Simulation summary

At the r2SCAN level, tetragonal Mn6AuGaC2 (P4/mmm) ((100)-plane biaxial strain: +1%) shows a magnetization M of 1.87 μB/atom. At the PBEsol level, monoclinic ZrS2 (P21/c) shows a ΔE (vs. P42/nmc phase) of -167.7 meV/atom. According to PBEsol, cubic FeSi (P213) (with the lattice vectors of OsSi) has a DOS within ~0.2 eV of EF of 0.922 states/eV per atom, a spin polarisation in the vicinity of the Fermi level of -75.09 %, a Voigt–Reuss–Hill shear modulus of 58.82 GPa, a Young's modulus E in the Hill approximation of 126.4 GPa, an elastic modulus C11 of 101.1 GPa and an elastic modulus C12 of 23.67 GPa. When unstrained FeSi (P213) is measured, the shear modulus is 116.5 GPa (ultrasonic interferometry with synchrotron X-rays), the Young's modulus is 312 GPa (polycrystal, 273 K, flexural resonance), the C11 is 346.3 GPa (single crystal, 6.5 K, ultrasonic pulse-echo) and the C12 is 112.9 GPa (single crystal, 292.8 K, ultrasonic pulse-echo). At the PBEsol level, Rb2Sn2O5 (P4/mmm) shows a B0 of 83 GPa. According to PBE+D3(BJ), tetragonal NbF5 (I4/m) has an elastic modulus C33 of 228.5 GPa, an elastic modulus C44 of 11.47 GPa and a Voigt-Reuss-Hill Poisson ratio ν_VRH of 0.204. At the PBE level, orthorhombic Al2O3 (Pnnm) (pressurized to 4 GPa) shows a lattice parameter a of 4.387 Å, a length of lattice vector b of 9.430 Å, a lattice parameter c of 3.002 Å, a calculated density of 2.726 g/cm^3, a mean distance to the closest neighbouring atom of 1.725 Å and a shortest center-to-vertex distance in the O coordination polyhedron of 1.679 Å. When Al2O3 (hexagonal close-packed oxygen (corundum), R-3c) at ambient pressure is measured, the density is 3.96 g/cm³. At the PBEsol level, FeTaO4 (F222) (+0.8% uniaxial strain along [100]) shows a volume per atom of 12.2 Å³ per atom. According to PBEsol, monoclinic SnCuSi2O6 (C2/c) has a largest local magnetic moment (spin contribution) of 0.606 Bohr magnetons. According to PBE, spinel CdIn2O4 ((110)-plane biaxial strain: +0.75%) has a calculated density of 6.642 g/cm^3, a mean distance to the closest neighbouring atom of 2.215 Å, a shortest center-to-vertex distance in the In coordination polyhedron of 2.210 Å and a maximum distance from In to its first-shell neighbors of 2.220 Å. Measurements on unstrained CdIn2O4 (spinel, Fd-3m) find a density of 6.92 g/cm³ (powder). At the HSE06 level, rhombohedral LaScB2S6 (R-3) shows a computed band gap of 3.02 eV. At the WC level, ScSr2VO6 (P4/mmm) shows a DOS within ~0.2 eV of EF of 0.109 states/eV per atom. At the PBE level, tetragonal BaHfO2S (P4/mmm) (with the lattice vectors of PbHfO2S) shows a computed band gap of 2.06 eV.